Computed values

Compound  Symmetry  Functional  Remark  Bulk modulus B0 [GPa]  measured
NbAgSi2 (niobium silver silicide)  P4/nmm, No. 129  PET-OMAD-S (machine-learned potential)  -  150  -
HfPtSi (hafnium platinum silicide)  F-43m, No. 216  DFT (PBE)  -  163  -
Cs2AgBiSb2 (cesium silver bismuth antimonide)  P-4m2, No. 115  PET-MAD-S 1.6 (machine-learned potential)  -  18  -
HfVCo2Si2  Pmc21  SevenNet-0 (machine-learned potential)  -  208  -
GaAl4P5 (gallium aluminum phosphide)  R3m, No. 160  PET-OMat-S (machine-learned potential)  -  81  -
InNaS  P4/mmm  DFT-LDA  -  29  -
TaNbAs2 (tantalum niobium arsenide)  Imm2, No. 44  DFT (PBEsol)  -  184  -
InAlCdO4 (indium aluminum cadmium oxide)  R3m, No. 160  DFT (PBEsol)  -  163  -
wurtzite HgS  P6_3mc, No. 186  DFT (PBEsol)  -  60  HgS (phase not stated): bulk modulus = 68.6 GPa
NaLiHgTe2 (sodium lithium mercury telluride)  P-4m2, No. 115  AM05  -  33  -
CdSCl  P2_1/m, No. 11  PET-OMat-S+D3(BJ) (machine-learned potential)  -  51  -
Na3CuCl4  P-43m  DFT (PBE)  -  22  -
Cr2AlGaO6 (chromium aluminum gallium oxide)  R3, No. 146  PET-OMat-S (machine-learned potential)  not the ground state  205  -
WC-type WN  -  DFT (PBE)  -  379  bulk modulus = 383 GPa
Lu5Sn3 intermetallic  P6_3/mcm, No. 193  r2SCAN meta-GGA  -  73  -
Ta4NbV3C4 (tantalum niobium vanadium carbide)  Pm, No. 6  MACE-MPA-0 (machine-learned potential)  -  242  -
half-Heusler HfPtGe  -  DFT (PBEsol)  -  165  -
MnCoPt3Ni3 intermetallic  P-4m2, No. 115  PET-OMat-S (machine-learned potential)  -  174  -
La2PdTi3O10 (lanthanum palladium titanium oxide)  I-4m2, No. 119  SevenNet-0 (machine-learned potential)  -  109  -
ZnSnO3 (zinc tin oxide)  C2/m, No. 12  MACE-MPA-0 (machine-learned potential)  -  121  -
Zn2SnSiO6  R3  MACE-MPA-0 (machine-learned potential)  -  203  -
diamond-cubic Ge  Fd-3m  PET-MAD-S 1.6 (machine-learned potential)  -  60  bulk modulus = 75 GPa (4-coordinated)
Mn6FePd intermetallic  Pm-3, No. 200  DFT (PBE)  not the ground state  235  -
Ti2NbN3  Immm  SevenNet-l3i5 (machine-learned potential)  -  304  -